Calculations on Ba<sub>4</sub>CaCdBi<sub>4</sub> (#23) with DFT (PBEsol) yield a computed band gap of 0.51 eV.
With r2SCAN+rVV10, we obtain for LaBiI6 (P-6) a volume of 40.8 Å³ per atom.
With DFT (r2SCAN), we obtain for KPt<sub>5</sub>Si<sub>3</sub> (#63) a volume of 17.5 Å³ per atom.
With r2SCAN+U, we obtain for AgMnF₃ (Imma) a formation energy of -2.24 eV per atom.
With DFT (r2SCAN), we obtain for Nb(BF<sub>4</sub>)F<sub>4</sub> (#63) a density of 3.06 g/cm³, an energy above competing phases of 39 meV/atom and a cohesive energy of 5.13 eV/atom.
With DFT (r2SCAN), we obtain for SrFe<sub>2</sub>Si<sub>2</sub> (#139) a density of 4.77 g/cm³, an energy above competing phases of 102 meV/atom, a cohesive energy of 4.34 eV/atom and a states at Fermi level of 0.35 per eV per atom.
Calculations on Li2Mg5B4N8 (I222) with hybrid DFT (HSE06) yield a computed band gap of 3.85 eV.
Calculations on YNpCN (#129) with DFT (r2SCAN) yield a bulk modulus of 148 GPa.
Calculations on CoPtO<sub>3</sub> (#161) with r2SCAN+U yield a formation energy of -0.92 eV per atom.
Calculations on (C3N3Cl3)(CCl4)3 (R3m) with r2SCAN+D4 yield a density of 1.73 g/cm³ and an energy above competing phases of 70 meV/atom.
Calculations on CsNbCl<sub>3</sub> (#187) with r2SCAN+rVV10 yield a magnetic moment of 0.00 μB per atom.
Calculations on NiCoAc<sub>2</sub>O<sub>6</sub> (#148) with r2SCAN+U yield a formation energy of -2.53 eV per atom.
With DFT (r2SCAN), we obtain for URuSb (P-62m) (remark: the magnetic order is undecided) a largest atomic moment of 2.19 μB, a magnetisation of 0.41 T, a size of the spin polarisation at Fermi level of 70 % and a lead of parallel spins over the best other order of 4 meV per magnetic atom.
With DFT (r2SCAN), we obtain for Li<sub>2</sub>SrMn<sub>2</sub>N<sub>2</sub> (#141) a spin polarisation of a current along its best direction of 0.0 %, a largest altermagnetic splitting of 0.00 eV, a mean altermagnetic splitting of 0.000 eV and a lead of the best altermagnetic order over the best other of -82.3 meV per magnetic atom.
When Mo3S4 (R-3) is measured, the volume is 18.99 Å³/atom (diffraction). With DFT (r2SCAN), we obtain for Mo3S4 (P63/m) (no spin) a volume of 18.4 Å³ per atom.
Experimentally, HgI2 (α, tetragonal, P42/nmc) has a density of 6.4 g/cm³. Calculations on mercuric iodide (HgI<sub>2</sub>) (#205) with r2SCAN+D4 yield a density of 5.65 g/cm³ and an energy above competing phases of 53 meV/atom.